Simulation summary

With LDA (VWN), we obtain for sodium bismuth sulfide (NaBiS2) in I41/amd, No. 141 (remark: doubtful: it includes the strain energy of another functional's geometry) an energy relative to the P4/mmm structure of -59.04 meV/atom.
With DFT-PBEsol, we obtain for Al2Ti in Immm, No. 71 a density of states within about 0.2 eV of the Fermi level of 0.986 states/eV per atom and a mean Fermi velocity of 3.175 10⁵ m/s.
With DFT-PBE, we obtain for LaCo2P2 in I4/mmm, No. 139 (on the lattice of LaRu2P2) a net magnetic moment of 0.35 μB/atom. Experiment gives LaCo2P2 (I4/mmm) a net moment of 0.184 μB/atom (at 2 K, from Arrott plots of the magnetisation, on a single crystal).
Calculations on La2RuVO6 in P4/mmm with WC (remark: doubtful) yield a density of states within about 0.2 eV of the Fermi level of 0.489 states/eV per atom and a largest spin moment on one atom of 1.253 μB.